Simulation summary

## C1 Hf2 N1 (P4/mmm)
PBE results
volume: 12 Å3/atom

## zinc blende copper(I) chloride
PET-MAD-S 1.6 (machine-learned potential) results
volume: 19 Å3/atom
experimental value: volume = 19.90 Å³/atom (diffraction)

## InTe (R3m)
vdW-DF results
volume: 41 Å3/atom
experimental value: InTe (Fm-3m): volume = 29.22 Å³/atom (diffraction)

## ordered Hf0.5Zr0.5Ge0.5Si0.5O4 (I-4)
PBEsol results
volume: 10 Å3/atom